Computed values

PBEsol run on HfSnSe4 in R-3m finished: volume per atom = 24 Å3/atom
LDA run on Al4PAs3 in Amm2 finished: volume per atom = 22 Å3/atom
r2SCAN run on La3Ti2AlO9 in P4/mmm, +1% biaxial strain in the (100) plane finished: volume per atom = 12 Å3/atom
PET-MAD-S 1.6 (machine-learned potential) run on TaNb5AsP5 in Cm, +2.25% biaxial strain in the (010) plane finished: volume per atom = 17 Å3/atom
PBE+D3(BJ) run on GaS in R-3m, -2.4% biaxial strain in the (0001) plane finished: volume per atom = 21 Å3/atom; vs experimental value: unstrained GaS (P63/mmc): volume 21.57 Å³/atom (diffraction)
PBE run on D022 TaAl3, at 16 GPa finished: volume per atom = 14 Å3/atom; vs experimental value: TaAl3 (I4/mmm) at ambient pressure: volume 15.75 Å³/atom (293 K, diffraction)
PET-OMat-S (machine-learned potential) run on MgZn2O3 in Immm finished: volume per atom = 10 Å3/atom
SevenNet-0 (machine-learned potential) run on Ta5TiC6 in C2/m, +1.2% biaxial strain in the (001) plane finished: volume per atom = 11 Å3/atom
CHGNet 0.3.0 (machine-learned potential) run on MgCu6Zn in P4/mmm, -1.6% biaxial strain in the (110) plane finished: volume per atom = 13 Å3/atom
PBEsol run on FePt3 in P4/mmm, +0.5% biaxial strain in the (001) plane finished: volume per atom = 14 Å3/atom; vs experimental value: unstrained FePt3 (Pm-3m): volume 14.42 Å³/atom (diffraction)
MACE-MPA-0 (machine-learned potential) run on PtAl in P4/mmm finished: volume per atom = 15 Å3/atom
PBEsol run on Pb2HfSnO6 in P4/mmm finished: volume per atom = 14 Å3/atom
PBE run on InGa3AlSb5 in Imm2, +2.4% biaxial strain in the (001) plane finished: volume per atom = 32 Å3/atom
PET-OMAD-S (machine-learned potential) run on TiMo7 in C2/m, -3% uniaxial strain along [001] finished: volume per atom = 15 Å3/atom
PBEsol run on zircon-type ZrSiO4 finished: volume per atom = 11 Å3/atom; vs experimental value: volume 10.91 Å³/atom (diffraction)
MACE-MPA-0 (machine-learned potential) run on MgCdSn2O6 in R3, -1% uniaxial strain along [1-100] finished: volume per atom = 12 Å3/atom